DFT results

DFT (LDA) predicts that rhombohedral WSiC2 in R3m (+1.6% axial strain in the [1-100] direction) has an electronic DOS in a window of about ±0.2 eV centered on the Fermi energy of 0.394 states/eV per atom and an average electron speed at the Fermi level of 3.437 10⁵ m/s.
SevenNet-0 (machine-learned potential) gives rhombohedral Hf5C4S in R-3m a C44 of 109.8 GPa, a VRH Poisson's ratio of 0.277, an aggregate compressional wave velocity VP of 5.470 km/s, a S-wave velocity of the polycrystalline material of 3.037 km/s and an elastic Debye temperature θD of 423.4 K.
r2SCAN+rVV10 gives MnCoF6 in R-3 a largest local magnetic moment (spin contribution) of 2.762 μB.
DFT (r2SCAN) predicts that alpha-NbPd3 has a R at 589 nm of 53.88 %, a refractive index n (λ = 589 nm) of 4.734, a 589 nm extinction coefficient of 2.860, a refractive index n (λ = 193 nm) of 0.940 and a 193 nm extinction coefficient of 2.278.
MACE-MPA-0 (machine-learned potential) predicts that trigonal Ru5Pt2Si2Ge2 in P3m1 (at 15 GPa) has a V/N of 14 Å³ per atom.
hybrid DFT (HSE06) predicts that Tl2Te in P-3m1 has a calculated minimum direct band gap of 0.888 eV.
HSEsol gives Ru2FeNiAl4 in P4mm a magnetization M of 0.3 μ_B/atom.
vdW-DF2 gives monoclinic Pt2CuAgGa4 in Pm an electronic DOS in a window of about ±0.2 eV centered on the Fermi energy of 0.290 states/eV per atom.
vdW-DF-cx predicts that GeF4 in C2/c (+2% biaxial strain in the (010) plane) has an electron band mass of 1.01 mₑ.
DFT (r2SCAN) gives Ti2Fe2In in P4/mbm (remark: doubtful) a ΔEf of -0.1 eV/atom.
When unstrained AgGaS2 (I-42d) is measured, the volume is 21.15 Å³/atom (diffraction). DFT (r2SCAN) predicts that chalcopyrite AgGaS2 in I-42d ((110)-plane biaxial strain: -0.8%) has a V/N of 21 Å³ per atom.
vdW-DF3-opt1 predicts that trigonal Bi2SbTe3 in P-3m1 (-1.5% axial strain in the [0001] direction) has a V/N of 33 Å³ per atom.